Relaxed structures from a DFT study of AlSb (F-43m) with Sn on 3.12% of the Al sites (5.4×10²⁰ cm⁻³); periodic array of neutral dopants, at the undoped r2SCAN+rVV10 lattice

They can include metastable forms, forms that only their symmetry keeps from distorting, and reference structures, such as a clean host or a free molecule. Many lattices were held, and may come from another functional.

A doped cell (31 Al, 32 Sb and 1 Sn atoms), relaxed in r2SCAN on the undoped crystal's lattice:
64
Lattice="12.3163 0 0 0 12.3163 0 0 0 12.3163" pbc="T T T"
Sn 0 0 0
Al 6.158 0 0
Al 9.207 3.109 0.012
Al 0 6.158 0
Al 6.158 6.158 0
Al 3.109 9.207 0.012
Sb 7.694 1.541 1.541
Sb 4.63 4.63 1.543
Sb 10.776 4.623 1.541
Sb 1.541 7.694 1.541
Sb 7.687 7.687 1.543
Sb 4.623 10.776 1.541
Sb 1.648 1.648 1.648
Sb 10.668 10.668 1.648
Al 9.207 0.012 3.109
Al 6.156 3.081 3.081
Al 12.304 3.109 3.109
Al 3.081 6.156 3.081
Al 9.236 6.16 3.081
Al 0.012 9.207 3.109
Al 6.16 9.236 3.081
Al 3.109 12.304 3.109
Sb 4.63 1.543 4.63
Sb 10.776 1.541 4.623
Sb 1.543 4.63 4.63
Sb 7.698 4.618 4.618
Sb 4.618 7.698 4.618
Sb 10.773 7.687 4.63
Sb 1.541 10.776 4.623
Sb 7.687 10.773 4.63
Al 0 0 6.158
Al 6.158 0 6.158
Al 3.081 3.081 6.156
Al 9.236 3.081 6.16
Al 0 6.158 6.158
Al 6.158 6.158 6.158
Al 3.081 9.236 6.16
Al 9.236 9.236 6.156
Sb 1.541 1.541 7.694
Sb 7.687 1.543 7.687
Sb 4.618 4.618 7.698
Sb 10.773 4.63 7.687
Sb 1.543 7.687 7.687
Sb 7.698 7.698 7.698
Sb 4.63 10.773 7.687
Sb 10.776 10.776 7.694
Al 3.109 0.012 9.207
Al 0.012 3.109 9.207
Al 6.16 3.081 9.236
Al 3.081 6.16 9.236
Al 9.236 6.156 9.236
Al 6.156 9.236 9.236
Al 12.304 9.207 9.207
Al 9.207 12.304 9.207
Sb 10.668 1.648 10.668
Sb 1.648 10.668 10.668
Sb 4.623 1.541 10.776
Sb 1.541 4.623 10.776
Sb 7.687 4.63 10.773
Sb 4.63 7.687 10.773
Sb 10.776 7.694 10.776
Sb 7.694 10.776 10.776
Al 3.109 3.109 12.304
Al 9.207 9.207 12.304
